SCAN predicts that HfZrO4 [Cmmm] (remark: doubtful: it includes the strain energy of another functional's geometry) has a formation enthalpy of -3.83 eV atom⁻¹.

GGA-PBE predicts that KRbAu2 [Fm-3m] (under biaxial strain of -2.4% in the (001) plane) has a softest optical mode frequency at q = 0 (negative if unstable) of 30.66 cm-1.

rev-vdW-DF2 gives InBP2 [R3m] (under biaxial strain of +2.4% in the (0001) plane) (remark: doubtful: the gap is so narrow that the bands may be crossed or inverted) a calculated VBM–CBM gap of 0.08 eV.

GGA-PBEsol gives AuIn3 [C2/m] ((001) in-plane biaxial strain of -2.25%, no out-of-plane cell relaxation) an average DOS within approximately ±0.2 eV of the Fermi level of 0.382 states/eV per atom and a mean in-plane normal stress in the tension-positive convention of -2.377 GPa.

WC predicts that TiAg [Pm-3m] (fixed LuAg cell) has a calculated VBM–CBM gap of 0.00 eV.

GGA-PBE gives TaNbCN [P-6] (+0.75% biaxial strain in the (11-20) plane) a (11-20) out-of-plane strain of -0.591 %.

r²SCAN+rVV10 predicts that ThSbTe [P4/nmm] has an average DOS within approximately ±0.2 eV of the Fermi level of 0.404 states/eV per atom.

GGA-PBEsol gives CdSnO2 [P4/nmm] (at 3 gigapascals) an average DOS within approximately ±0.2 eV of the Fermi level of 0.191 states/eV per atom.

GGA-PBE gives ZrN [P63/mmc] (under biaxial strain of -3% in the (0001) plane) a cell volume per atom of 11.6 Å³ per atom. Experimentally, unstrained ZrN (Fm-3m) has a volume of 11.99 Å³/atom (diffraction).

MACE-MPA-0 (machine-learned potential) predicts that Ba2HfPbO6 [P4/mmm] has a formation enthalpy of -2.67 eV atom⁻¹.

PET-OMat-S (machine-learned potential) predicts that KMgSb [P4/nmm] has a cell volume per atom of 32.6 Å³ per atom. Measurements on KMgSb (P4/nmm) find a volume of 31.65 Å³/atom (diffraction).

PET-OMAD-S (machine-learned potential) gives W3MoO12 [I4mm] a softest optical mode frequency at q = 0 (negative if unstable) of -158.5 cm-1.